Computed values

PBE+U run on hexagonal MgCoIr3O8 (magnesium cobalt iridium oxide) in P6_3mc, No. 186 finished: computed gap between occupied and unoccupied bands at the sampled k-points (may overestimate the band gap, reported as 0 below 0.1 eV) = 0.00 eV
WC run on PbO (lead oxide), freestanding sheet finished: ionization potential (IP) = 4.6 eV
BLYP run on Fe2CoPd5 in P4/mmm, -0.75% biaxial strain in the (100) plane finished: magnetic moment per atom = 1.2 μB per atom
HSE06 run on hexagonal Na2Se (sodium selenide) in P6_3/mmc, No. 194, same cell size and shape as Na2S finished: computed band-gap energy = 2.4 eV
optB88-vdW run on PbSe (lead selenide), freestanding sheet, biaxially strained in plane by +2.4% finished: strain energy Es = 11.31 meV atom⁻¹, mean normal membrane stress (tension positive) = 1.417 N/m
rSCAN run on monoclinic RuIr5 intermetallic in C2/m, No. 12, uniaxially strained by -3.6% along [001] finished: electronic DOS in a window of about ±0.2 eV centered on the Fermi energy = 0.807 states/eV per atom
SevenNet-l3i5 (machine-learned potential) run on orthorhombic LaYHf2O7 (lanthanum yttrium hafnium oxide) in Imma, No. 74, under biaxial strain of -0.5% in the (100) plane finished: strain energy Es = 0.704 meV atom⁻¹, direction-averaged in-plane stress σip (positive for tension) = -1.617 GPa
HSE06 run on Sb2Se2Te, sheet finished: computed minimum direct band gap = 1.396 eV
GGA-PBE run on orthorhombic MnNiAs (manganese nickel arsenide) in Pnma, No. 62 finished: formation enthalpy = -0.2 eV/atom
HSE06 run on SnSSe, freestanding sheet (remark: doubtful) finished: electron affinity (EA) = 4.8 eV
HSE06@PBE run on orthorhombic ordered Mg0.75Zn0.25O in Imm2, No. 44 finished: computed band-gap energy = 4.1 eV
mBJ run on orthorhombic Cu2FeSiTe4 in Fmm2, No. 42, under biaxial strain of +1.6% in the (001) plane finished: magnetic moment per atom = 0.0 μB per atom
PET-MAD-S 1.6 (machine-learned potential) run on tetragonal LaAlGe (lanthanum aluminum germanide) in I4_1md, No. 109 finished: atomic volume = 24 Å³/atom; vs experiment: volume = 23.23 Å³/atom (diffraction)
GGA-PBE run on monoclinic Al13Os4 intermetallic in C2/m, No. 12, uniaxially strained by -0.75% along [100] finished: longest Al bond length in the first coordination shell = 3.338 Å, average transverse strain = 0.181 %
GGA-PBE run on rhombohedral Zn3InAlO6 (zinc indium aluminum oxide) in R3m, No. 160, uniaxially strained by +0.75% along [11-20] finished: computed minimum direct band gap = 1.266 eV
r²SCAN run on In4PAs3 in R3m, -2.4% uniaxial strain along [11-20] finished: c = 42.16 Å, density ρ = 5.401 g/cm3, mean NN distance = 2.598 Å, shortest P nearest-neighbour distance = 2.560 Å, longest P bond length in the first coordination shell = 2.598 Å, average transverse strain = 0.646 %
r²SCAN run on trigonal AuCuSnBi intermetallic in P3m1, No. 156 finished: electronic DOS in a window of about ±0.2 eV centered on the Fermi energy = 0.425 states/eV per atom, mean magnitude of the group velocity on the Fermi surface = 8.424 10⁵ m/s
PET-MAD-S 1.6 (machine-learned potential) run on rhombohedral LaYAl2O6 (lanthanum yttrium aluminum oxide) in R32, No. 155, under biaxial strain of +1% in the (0001) plane finished: strain energy Es = 2.911 meV atom⁻¹, direction-averaged in-plane stress σip (positive for tension) = 4.402 GPa
PBE+D3(BJ) run on trigonal ordered MoS0.75Se1.25 in P3m1, No. 156 finished: formation enthalpy = -0.8 eV/atom
revPBE run on orthorhombic In3AsSb2 in Imm2, No. 44 finished: Debye characteristic temperature from elastic data = 201.5 K
EAM (force field) run on hexagonal Ni2Cu3Ag3 intermetallic in P-6m2, No. 187 finished: stiffness matrix element C11 = 144.6 GPa, stiffness matrix element C12 = 158.2 GPa, stiffness matrix element C13 = 67.71 GPa, stiffness matrix element C33 = 184.2 GPa, stiffness matrix element C44 = 12.57 GPa
GGA-PBEsol run on Ga2InN3 in Immm finished: computed band-gap energy = 0.5 eV
SevenNet-0 (machine-learned potential) run on rhombohedral La2PtSnO6 (lanthanum platinum tin oxide) in R-3, No. 148 finished: stiffness matrix element C11 = -436.9 GPa, stiffness matrix element C12 = 774.9 GPa, stiffness matrix element C13 = 80.89 GPa, stiffness matrix element C33 = 119.7 GPa, stiffness matrix element C44 = -823.5 GPa
r²SCAN run on orthorhombic ordered Ge1.5Si1.5N4 in Imm2, No. 44 finished: atomic volume = 9 Å³/atom